HSE06 predicts that alpha-Sn [Fd-3m] (-0.5% biaxial strain in the (110) plane) (remark: without LO-TO splitting) has a highest Γ-point phonon frequency of 197 1/cm. In the lab, Sn (diamond cubic (alpha-Sn), Fd-3m) shows a highest zone-centre phonon of 198 cm⁻¹ (film, 300 K, Raman spectroscopy).
PET-OMAD-S (machine-learned potential) gives AlSnS2 [R-3m] a minimum optical phonon frequency ω_min at the Γ point (imaginary modes negative) of -80.75 1/cm.
r2SCAN predicts that ordered Mg0.5Zn0.5Se [No. 166] (under biaxial strain of -1.2% in the (10-10) plane) has a unit-cell parameter c of 18.45 angstrom, a mass per unit volume of 5.313 g/cm³, a nearest-neighbor distance averaged over all atoms of 2.651 angstrom, a min. Zn–1NN distance of 2.630 angstrom, a maximum first-shell bond length around zinc of 2.716 angstrom and a strain component in the direction normal to (10-10) of 0.974 %.
HISS gives Co3NiF4Br4 [Cm] a theoretical bandgap energy of 4.40 eV.
PBEsol predicts that Zn2Cu [No. 129] (at the lattice parameters of Ag2Cu) has a theoretical bandgap energy of 0.00 eV.
PBEsol predicts that HgZn2Se3 [No. 44] has a bulk modulus of 60 GPa.
EAM (force field) predicts that Ta2Co [No. 140] (under biaxial strain of -3% in the (001) plane) has a minimum optical phonon frequency ω_min at the Γ point (imaginary modes negative) of 57.03 1/cm.
HSE06 predicts that MnCo2Sn [Fm-3m] (-1.5% uniaxial strain along [110]) (remark: doubtful) has an atomic volume of 14.8 Å^3/atom. As measured, unstrained MnCo2Sn (Fm-3m) has a volume of 13.57 Å³/atom (diffraction).
r2SCAN predicts that Zr2AuAl3 [No. 166] has a lattice constant a of 5.348 angstrom, a unit-cell parameter c of 12.84 angstrom, a mass per unit volume of 7.212 g/cm³ and a nearest-neighbor distance averaged over all atoms of 2.794 angstrom.
HSE06 gives Zr3GeO8 [No. 121] (under biaxial strain of -1% in the (110) plane) a theoretical bandgap energy of 5.63 eV.
HSE06 predicts that MgLu2GeO6 [No. 146] (+2.4% (0001) biaxial strain, out-of-plane dimension fixed) has a theoretical direct gap E_g,dir of 5.467 eV.
PBEsol predicts that Mg5TiSn2 [No. 21] (at the lattice parameters of Mg5TiAl2) has a minimum optical phonon frequency ω_min at the Γ point (imaginary modes negative) of 83.58 1/cm.
RS-DDH gives wurtzite MgSe [No. 186] (under biaxial strain of +2.4% in the (10-10) plane) a theoretical direct gap E_g,dir of 3.882 eV. Experimentally, unstrained MgSe (zinc blende, F-43m) has a band gap of 4.05 eV (300 K).
PET-OMat-S (machine-learned potential) predicts that Nb6CN5 [No. 164] has a minimum optical phonon frequency ω_min at the Γ point (imaginary modes negative) of 86.14 1/cm.
PBEsol+D3(BJ) predicts that NaBaHgAs [F-43m] has a theoretical direct gap E_g,dir of 0.920 eV.
MS-PBEl gives V4W [No. 166] a DOS near E_F (about ±0.2 eV) of 1.443 states/eV per atom.
optB88-vdW predicts that WNi2 [No. 71] (under biaxial strain of +1% in the (001) plane) has a DOS near E_F (about ±0.2 eV) of 0.614 states/eV per atom and an average electron speed at the Fermi level of 4.227 10⁵ m/s.
r2SCAN predicts that AlBAs2 [No. 160] (-1% uniaxial strain parallel to [1-100]) has an avg. transverse strain ε_T of 0.183 %.
r2SCAN gives Sc3Pd2Mg [No. 123] an atomic volume of 19.5 Å^3/atom.
PET-MAD-S 1.6 (machine-learned potential) gives Ga4AlBAs6 [No. 156] an atomic volume of 21.2 Å^3/atom.
HSE06 predicts that InMg5 [No. 123] (remark: without LO-TO splitting) has a highest Γ-point phonon frequency of 235 1/cm.
r2SCAN+rVV10 gives NbW2S4Te2 [No. 8] (1.5 GPa) a DOS near E_F (about ±0.2 eV) of 0.364 states/eV per atom.
PBEsol gives Sn2PbZnSeTe3 [No. 38] a polycrystalline transverse sound velocity of 1.651 km/s and a Debye temperature Θ_D from the average sound velocity of 176.8 K.
optB88-vdW predicts that Pd2AuInSn [No. 156] has an atomic volume of 20.0 Å^3/atom.
PBEsol gives CaPd2PSb [No. 107] an atomic volume of 19.2 Å^3/atom.
PET-OMAD-S (machine-learned potential) predicts that HfZrRu2As2 [No. 115] (remark: without LO-TO splitting) has a highest Γ-point phonon frequency of 206 1/cm.
HSE06+BSE gives ordered Ga0.2Al0.8N [No. 44] a 589 nm refractive index with excitonic contributions included of 2.178.
PET-MAD-S 1.6 (machine-learned potential) predicts that rock-salt GaTe [No. 225] (+2.25% (001) biaxial strain, out-of-plane dimension fixed) has a strain energy E_s of 9.497 meV atom⁻¹ and a mean in-plane stress σ_∥ (positive = tensile) of 2.511 GPa.
PBEsol gives Mg3ZnSn2O8 [No. 164] (remark: doubtful) a directionally averaged hole effective mass (harmonic mean) of 1.579 m_e.
HSE06 predicts that LiBaBi [P4/nmm] has a theoretical direct gap E_g,dir of 0.706 eV.
r2SCAN predicts that Ba2Fe2Rh2SbAs3 [C2] has a theoretical bandgap energy of 0.00 eV.
PBEsol gives Lu2TiO5 [No. 15] (remark: doubtful) a m_e* of 3.20 m_e.